First-principles data

* KHg2GaSe4 (space group I-4): HSE volume 30.6 Å³ per atom
* AlSb (space group P63/mmc), +1% (0001) biaxial strain: GGA-PBEsol volume 23.2 Å³ per atom; vs expt.: unstrained AlSb (F-43m): volume = 28.86 Å³/atom (diffraction)
* AgGaSTe (space group I212121): MACE-MPA-0 (machine-learned potential) volume 26.7 Å³ per atom
* Ba3Hf2O7 (space group I4/mmm): GGA-PBEsol volume 15.5 Å³ per atom
* PbSn2ZnSe4 (space group Cm): GGA-PBEsol volume 26.7 Å³ per atom
* Cu2ZnSnS4 (space group I-4): HISS volume 20.0 Å³ per atom; vs expt.: volume = 20.02 Å³/atom (293 K, diffraction)
* MgScIrGe (space group F-43m): r²SCAN volume 16.0 Å³ per atom
* Cd3HgS2Se2 (space group R3m), +3% (10-10) biaxial strain: r2SCANh volume 27.8 Å³ per atom
* TaRe2S5Se (space group P3m1): BEEF-vdW volume 20.1 Å³ per atom
* VCrPt4 (space group Pmmm), uniaxially strained by -3% along [010]: HSE (remark: doubtful: the cells may be in different spin or electronic states, so their differences needn't come from the stated change) volume 14.9 Å³ per atom
* Ba4Ge2SeS7 (space group P1): PET-OMat-S (machine-learned potential) volume 29.5 Å³ per atom
* monteponite (CdO), -1.2% (001) biaxial strain: r²SCAN volume 12.9 Å³ per atom; vs expt.: unstrained CdO (Fm-3m): volume = 12.95 Å³/atom (diffraction)
* Au: HSE volume 17.6 Å³ per atom; vs expt.: volume = 16.96 Å³/atom (diffraction)
* AuInTe2 (space group P1): r2SCAN-L volume 32.9 Å³ per atom
* VFeRhPt (space group Pmmm), uniaxially strained by -0.5% along [001]: r²SCAN (remark: doubtful) volume 13.6 Å³ per atom
* MoW2N6 (space group C222), pressurized to 0.5 GPa: r²SCAN volume 20.6 Å³ per atom